First-principles data

When Sr<sub>2</sub>BiTaO<sub>6</sub> (R-3, #148) is calculated with GGA-PBEsol, the E<sub>form</sub> is -2.63 eV per atom. We ran PBE+D2 on β-MoSi2 (P6222) and found that its volume is 13.2 Å³ per atom. When MoSi2 (I4/mmm) is measured, the volume is 13.42 Å³/atom (diffraction). We ran GGA-PBE on Hf6AlSiC4 (P-6m2) and found that its volume is 15.0 Å³ per atom. We ran GGA-PBEsol on GaCoO3 (Pm-3m) (remark: doubtful) and found that its largest on-site spin moment is 1.099 μ_B. We ran PBE+D3(BJ) on 1T-SnSe<sub>2</sub> (P-3m1, #164) (+1.5% axial strain in the [1-100] direction) and found that its avg. transverse strain ε<sub>T</sub> is -0.513 %. We ran SevenNet-0 (machine-learned potential) on Si<sub>2</sub>GeO<sub>6</sub> (C2, #5) (+1.5% biaxial strain parallel to (001)) and found that its volume is 14.0 Å³ per atom. When a two-dimensional (2D) nanosheet of Hf<sub>4</sub>ZrS<sub>10</sub> (+3% in-plane uniaxial strain perpendicular to the shortest lattice vector) is calculated with DFT-LDA, the length of lattice vector a is 3.557 Å, the unit-cell parameter b is 31.85 Å, the average nearest-neighbor distance is 2.516 Å, the vertical distance between the top and bottom atoms is 2.847 Å, the shortest Zr nearest-neighbour distance is 2.527 Å and the d<sub>max</sub> from Zr to its first coordination shell is 2.559 Å. When MnFe<sub>2</sub>Ni<sub>9</sub> (P4/mmm, #123) (+3% biaxial strain parallel to (110)) is calculated with GGA-PBEsol, the perpendicular strain ε<sub>⊥</sub> along the (110) normal is -1.683 %. We ran r2SCAN+D3(BJ) on beta-BiI (+1% axial strain in the [100] direction) and found that its volume is 41.0 Å³ per atom. Experiment gives unstrained BiI (C2/m) a volume of 39.78 Å³/atom (diffraction). When Nb2CoInS2 (Pm) is calculated with PET-OMat-S (machine-learned potential), the compression modulus is 134 GPa. When Cd2ZrSiO6 (Fm-3m) (on the lattice of Cd2TiSiO6) is calculated with GGA-PBE, the computed band gap is 0.39 eV. We ran PET-OMat-S (machine-learned potential) on a sheet of NbWTe4 (+2% biaxial strain in its plane) and found that its softest optical mode frequency at q = 0 (negative if unstable) is 64.13 cm^-1. We ran GW (G0W0 from PBE) on cubic PbTiO<sub>3</sub> and found that its computed band gap is 3.04 eV. When LaPb<sub>2</sub>TaO<sub>6</sub> (R-3, #148) (R-3 site ordering, fraction of unlike pairs = 73%) is calculated with HSE06@PBE, the computed band gap is 3.91 eV. When Ta<sub>2</sub>ZnSn (Pmmm, #47) is calculated with PET-OMat-S (machine-learned potential), the volume is 18.2 Å³ per atom. We ran GGA-PBE on ScIn2GaO6 (R-3) (R-3 order with 0% unlike pairs) and found that its volume is 12.1 Å³ per atom. When HgS (P6<sub>3</sub>mc, #186) (+2% axial strain in the [11-20] direction) is calculated with r2SCAN meta-GGA, the ΔE vs. the undeformed cell is 1.284 meV/atom and the stress along the uniaxial loading direction (positive for tension) is 0.861 GPa. We ran PET-MAD-S 1.6 (machine-learned potential) on WC-type TaC and found that its E<sub>form</sub> is -0.29 eV per atom. In the lab, TaC (phase not stated) shows a formation enthalpy of -144.1 kJ/mol, or -0.7467 eV/atom (single crystal, 298.15 K, extrapolated to x = 1 from TaC_x data, oxygen bomb calorimetry). We ran PET-MAD-S 1.6 (machine-learned potential) on Hf<sub>2</sub>S (P6<sub>3</sub>/mmc, #194) (+1.5% biaxial strain parallel to (11-20)) and found that its ΔE vs. the undeformed cell is 6.643 meV/atom and its mean in-plane normal stress in the tension-positive convention is 3.588 GPa. When Ge<sub>4</sub>SSe<sub>2</sub>Te (Pm, #6) is calculated with HSE06 hybrid DFT, the computed direct gap E<sub>g</sub>,dir is 1.264 eV. We ran GW (G0W0 from PBE) on ScB3N4 (P-43m) and found that its computed band gap is 3.92 eV. When CsSnBrI<sub>2</sub> perovskite (P4/mmm, #123) (-1.5% biaxial strain parallel to (001)) is calculated with PBE+D3, the computed direct gap E<sub>g</sub>,dir is 0.249 eV. As measured, CsSnBrI2 (alloy, Pm-3m) has a band gap of 1.41 eV (film, 295 K, diffuse reflectance). We ran GGA-PBEsol on NaLiSe<sub>2</sub> (P-6m2, #187) and found that its E<sub>form</sub> is -0.82 eV per atom. We ran GGA-PBEsol on Zr<sub>2</sub>TiNiSi<sub>4</sub> (Pm, #6) (-2% biaxial strain parallel to (010)) and found that its volume is 15.2 Å³ per atom.